Calculations on ordered Mg0.5Zn0.5Se [R3m] (at 6 GPa) with DD-r²SCANH yield a theoretical VBM–CBM gap of 3.66 eV.

Calculations on SrAg2O2 [I41/amd] with DSH yield a theoretical VBM–CBM gap of 3.36 eV.

Calculations on Hg4Br5ClI2 [Fmm2] with GW (G0W0@r²SCAN) yield a theoretical VBM–CBM gap of 2.49 eV.

With HISS, we obtain for brownmillerite Sr2In2O5 [Ima2] (-1% uniaxial strain along [001]) a theoretical VBM–CBM gap of 3.00 eV.

With HSE06, we obtain for NbCr2Si [Ama2] a theoretical VBM–CBM gap of 0.00 eV.

Calculations on Na3LiH4S4 [P1] with GGA-PBEsol yield a theoretical VBM–CBM gap of 3.12 eV.

With MS-PBEl, we obtain for GaAl2N3 [P-3m1] a theoretical VBM–CBM gap of 3.17 eV. Experiment gives GaAl2N3 (alloy, P63mc) a band gap of 4.87 eV (film, optical transmittance and reflectance).

With HSE06, we obtain for Ca4BiTe2Br [I4/mmm] a theoretical VBM–CBM gap of 1.81 eV.

With HISS, we obtain for Cu2FeI4 [I-42m] (remark: doubtful) a theoretical VBM–CBM gap of 3.35 eV.

Calculations on Al2PSb [I-42d] with MN15 yield a theoretical VBM–CBM gap of 2.93 eV.

With HISS+SOC, we obtain for ordered W0.25Mo0.75N [P3m1] (remark: doubtful: the cell isn't fully relaxed) a theoretical VBM–CBM gap of 0.00 eV.

Calculations on ordered Hf0.5Zr0.5Ag [P4mm] with HSE06 yield a theoretical VBM–CBM gap of 0.00 eV.

Calculations on GaAl2NP2 [P3m1] (+1% biaxial strain in the (0001) plane, other dimensions held) with r²SCANh yield a theoretical VBM–CBM gap of 1.03 eV.

Calculations on Zr2PbGeS6Se2 [Cm] (+0.5% biaxial strain in the (100) plane) with HSE06+D3(BJ) yield a theoretical VBM–CBM gap of 1.11 eV.

Calculations on LaNiBi2 [P4/nmm] (on the lattice of LaPdBi2) with TASK yield a theoretical VBM–CBM gap of 0.00 eV.

Calculations on CaRhSi3 [I4mm] (on the lattice of CaRhGe3) with HSE06 yield a theoretical VBM–CBM gap of 0.00 eV.